Computed values

With DFT-PBE, we obtain for W2Co21B6 [Fm-3m] an E_form of -0.22 eV atom⁻¹.

Calculations on HgMnSSe [R3m] with PET-OMat-S (machine-learned potential) (remark: without LO-TO splitting) yield a top zone-centre optical mode of 341 cm-1.

Calculations on ScBN2 [R3m] with PET-MAD-S 1.6 (machine-learned potential) yield an atomic volume of 10.1 Å³/atom.

Calculations on boehmite (HAlO2) [Cmc21] (under biaxial strain of +1.6% in the (010) plane) with GW (G₀W₀@PBE) yield a theoretical min. direct gap of 8.005 eV.

With DFT (LDA), we obtain for YbGeP2 [P3m1] (P = 2 GPa) (remark: doubtful) a DOS near EF (about ±0.2 eV) of 0.897 states/eV per atom.

With DFT-PBEsol, we obtain for Cu2SeSO8 [Amm2] (under biaxial strain of -1% in the (001) plane) a net magnetic moment μ of 0.17 μ_B/atom.

Calculations on ordered InP0.5As0.5 [Cm] ([100] axis strained uniaxially by +1%) with DFT-PBE yield an atomic volume of 28.1 Å³/atom.

Calculations on B5N2P3 [Imm2] with DFT (r2SCAN) (remark: doubtful) yield a directionally averaged hole effective mass (harmonic mean) of 0.289 m₀.

Calculations on niobium monoarsenide (NbAs) [I41md] with DFT (r2SCAN) yield a K0 of 171 GPa. In experiments on it, the bulk modulus is 180 GPa (tetragonal, high-pressure XRD).

With DFT (r2SCAN), we obtain for Sb [Pm-3m] (remark: doubtful) a DOS near EF (about ±0.2 eV) of 0.474 states/eV per atom.

With DFT-PBE, we obtain for aluminum orthotantalate (AlTaO4) [C2/m] ([010] axis strained uniaxially by +4.5%) a unit-cell edge length a of 12.07 Å, a lattice constant b of 3.984 Å, a cell length c of 6.460 Å, a density of 6.081 g/cm³, a mean nearest-neighbor separation of 1.878 Å and a minimum first-shell distance around Al of 1.829 Å. Experiment gives AlTaO4 (C2/m) a = 12.135, b = 3.776, c = 6.449 Å (database entry for the structure in Z. Anorg. Allg. Chem. 596, on the paper's own axes). Experiment gives unstrained AlTaO4 (alumotantite, Pbcn) a density of 7.47 g/cm³.

Calculations on ordered Hf0.5Zr0.5O2 [Pc] (P = 5 GPa) with DFT-PBE yield an electron band mass of 1.40 m₀.

With optB88-vdW, we obtain for PbSnTe2 [Pmma] (under biaxial strain of -1% in the (001) plane) an atomic volume of 35.1 Å³/atom.

With DFT-PBEsol, we obtain for InAl2Sb3 [P3m1] ([1-100] axis strained uniaxially by +1.5%) a strain energy per atom of 1.544 meV atom⁻¹ and a uniaxial tensile stress (negative in compression) of 1.013 GPa.

With DFT-PBEsol, we obtain for TaNb4N5 [Amm2] a DOS near EF (about ±0.2 eV) of 0.110 states/eV per atom.

Calculations on Mn2Fe2PdNi3 [P4mm] with PET-OMat-S (machine-learned potential) yield a K0 of 158 GPa.